PBEsol predicts that orthorhombic Ti3CoNi2 in Immm has a volume of 13 Å^3/atom.
r2SCAN gives tetragonal Zr8NbMoGa6 in I-42m a volume of 19 Å^3/atom.
PET-MAD-S 1.6 (machine-learned potential) predicts that orthorhombic Au2SnTiTe4 in Fmm2 has a volume of 33 Å^3/atom.
PBEsol gives V5Al3 in I4/mmm a volume of 14 Å^3/atom.
PET-OMat-S (machine-learned potential) gives SnGe2SiSe7S in P1 a volume of 30 Å^3/atom.
MACE-MPA-0 (machine-learned potential) gives L12 Ni3Ge a volume of 11 Å^3/atom.
PET-OMAD-S (machine-learned potential) gives permingeatite (Cu3SbSe4) a volume of 22 Å^3/atom. Experiment gives it a volume of 22.59 Å³/atom (diffraction).
HSE06 predicts that monoclinic CsRbAg2S6 in C2 has a volume of 30 Å^3/atom.
r2SCAN gives tetragonal CaLa3Y4C16 in I4mm a volume of 15 Å^3/atom.
vdW-DF-cx gives orthorhombic TaAsSe in Immm a volume of 19 Å^3/atom.
r2SCAN gives tetragonal Au3Cu in I4/mmm a volume of 16 Å^3/atom. Experiment gives Au3Cu (Pm-3m) a volume of 17.07 Å³/atom (diffraction).
SOGGA predicts that Au2SeSO8 in P-4 has a volume of 14 Å^3/atom.
SevenNet-0 (machine-learned potential) predicts that tetragonal AgCuAl3 in I4mm has a volume of 15 Å^3/atom.
SevenNet-l3i5 (machine-learned potential) gives perovskite SrIrO3 in Pnma a volume of 13 Å^3/atom.
LDA predicts that orthorhombic Sr2CaMgCl8 in Immm has a volume of 27 Å^3/atom.
SevenNet-0 (machine-learned potential) predicts that cubic ordered Mo0.25W0.75 in Fm-3m has a volume of 16 Å^3/atom.
r2SCAN gives cubic Fr2WBr6 in Fm-3m a volume of 36 Å^3/atom.
PBEsol gives Ru3PtCu2Al2 in Fmmm a volume of 13 Å^3/atom.
PBEsol gives tetragonal Y2Pd5Si2 in P4/mmm a volume of 17 Å^3/atom.
r2SCAN gives tetragonal La4CoTe2 in I4/mmm a volume of 31 Å^3/atom.
BEEF-vdW gives tetragonal LaY2Li3 in P4/mmm a volume of 27 Å^3/atom.
PET-MAD-S 1.6+D3(BJ) (machine-learned potential) predicts that orthorhombic CsC in Pnma has a volume of 31 Å^3/atom.
r²SCAN+SOC predicts that tetragonal Sc2HfGa in P4/mmm has a volume of 21 Å^3/atom.
HSE06 predicts that monoclinic LiPoO2Br in P21/m has a volume of 19 Å^3/atom.